Formula  Space group  Theory  Result  experiment
CsNaSr2Cl6  R3  r²SCAN+SOC  r2SCAN E_g w/ SOC 5.78 eV  -
orthorhombic intermetallic Y2RuIrGa  Imm2  DFT (r2SCAN)  V_zz(Ga) 13.1 ×10²¹ V/m²; η of the EFG at Ga 0.56; Ga quadrupolar coupling magnitude 54.1 MHz; frequency of the uppermost Ga NQR line 28.5 MHz  -
orthorhombic gold(I) fluoride  Pnma  r²SCAN+rVV10  unscreened plasma frequency 0.79 eV; √⟨v_F²⟩ 2.52 ×10⁵ m/s; ρλ 233 ×10⁻¹⁶ Ω m²; plasma frequency along the direction where it is lowest 0.33 eV; maximum plasma energy ħω_p 0.95 eV; electrical resistivity times electron mean free path (ρ·λ) for transport along the best axis 145 ×10⁻¹⁶ Ω m²  -
monoclinic intermetallic Y3Cu4Ag2  C2/m  DFT (r2SCAN)  reflectivity at 450 nm 40 %; reflectivity at 550 nm 68 %; reflectivity at 633 nm 75 %; reflectivity at 650 nm 76 %  -
NpV2PoO8  Cm  r²SCAN+U  Po 6p PDOS per atom integrated over occupied states 1.6; band center ε_6p − E_VBM of occupied Po states -6.95 eV; O 2p PDOS per atom integrated over occupied states 4.8; band center ε_2p − E_VBM of occupied O states -4.82 eV  -
orthorhombic CsCu2Br3 (cesium copper bromide)  Cmcm  hybrid DFT (HSE06)  computed smallest direct band-gap energy E_g,dir 3.09 eV; computed energy gap including spin-orbit interaction 3.08 eV  optical gap = 3.89 eV (powder, photoluminescence excitation peak at room temperature)
monoclinic O8P2SrTi  C2/c  r²SCAN shifted to the HSE06 gap  589 nm refractive index along an indicatrix axis inclined at 52° to a 1.79; b-axis refractive index at 589 nm 1.80; principal index of refraction at λ = 589 nm with vibration direction 25° from c 1.87  -
tetragonal intermetallic NiRh4CuAl2  P4/mmm  DFT (r2SCAN)  real permittivity ε′ at 633 nm -2.1; imaginary part of the dielectric constant at a wavelength of 633 nm 27  -
orthorhombic nickel selenate  Pmn21  hybrid DFT (HSE06)  maximum absolute site-projected moment within Ni spheres 1.74 μ_B  -
MgHfAu2  P4/mmm  DFT (r2SCAN)  N(E_F) including spin-orbit coupling 0.48 per eV per atom  -
trigonal AgCdScCl6 (silver cadmium scandium chloride)  P-31c  hybrid DFT (HSE06)  computed E_gap 4.33 eV  -
rhombohedral silver bismuth sulfide  R-3m  DFT (r2SCAN)  ∂E_g/∂p -14.0 meV/GPa; computed band gap volume deformation potential 0.94 eV; computed logarithmic volume derivative of the minimum direct bandgap 0.47 eV; bulk modulus −V(∂P/∂V) 66.9 GPa  -